Calculated properties

compound, space group, system, functional, remark, result, experimental value
orthorhombic Al2SiO5, Pnnm, "As substituting for Si, site fraction 1/4", mBJ, -, net μ_spin per cell 1 μB; maximum local spin moment 0.286 μB, -
tetragonal ZrTiSi (001), I4/mmm, 7.3 Å thick film, r2SCAN+SOC, -, work function Φ 3.19 eV, -
tetragonal Ni3Sn (100), I4/mmm, 7.5 Å thick film, HSE06 hybrid DFT, -, calculated E_gap 0.00 eV, "bulk Ni3Sn (P63/mmc): band gap 0 eV (a metal, no gap)"
tetragonal La2Rh3AuGa4, P-4m2, -, rMS-RPBEl, -, electronic density of states near the Fermi level (within about 0.4 eV) 0.725 states/eV per atom, -
rhombohedral Ru3Te8, R-3, "neutral native Ru interstitial, 33-atom host supercell, Ru-rich regime", r2SCAN+rVV10, -, formation enthalpy -1.78 eV, -
Ag2CdSiS4, I-42m, "(100) surface, 13.8 Å film", HSE12, -, E_vac − E_CBM 4.91 eV, -
tetragonal NaTl2MnCl6, I4/m, -, DD-r2SCANH, doubtful, calculated largest E_g near the Fermi energy 2.419 eV, -
orthorhombic Ti2TaAl3, Cmmm, "neutral Ti-site vacancy, 36-atom supercell, referenced to the pure elements", optPBE-vdW, doubtful: it includes the strain energy of another functional's geometry, formation enthalpy 2.05 eV, -
trigonal Rh3Zn2Sb (11-20), P-3m1, 6.5 Å thick film, r2SCAN+SOC, -, work function Φ 4.75 eV, -
orthorhombic BaCo2S3, Cmcm, "Se substituting for S (4-fold site), site fraction 1/12", r2SCAN+rVV10, -, electronic density of states near the Fermi level (within about 0.4 eV) 0.450 states/eV per atom; spin polarization near the Fermi level -60.68 %; net μ_spin per cell 23.83 μB; maximum local spin moment 2.343 μB, -
tetragonal Na2TlPO4 (100), I-42m, 5.6 Å thick film, DFT (PBEsol), -, IP 5.44 eV, -
RuAl6Si2, P-62m, "(10-10) surface, 17.5 Å film", HSE06 hybrid DFT, -, calculated E_gap 0.00 eV, -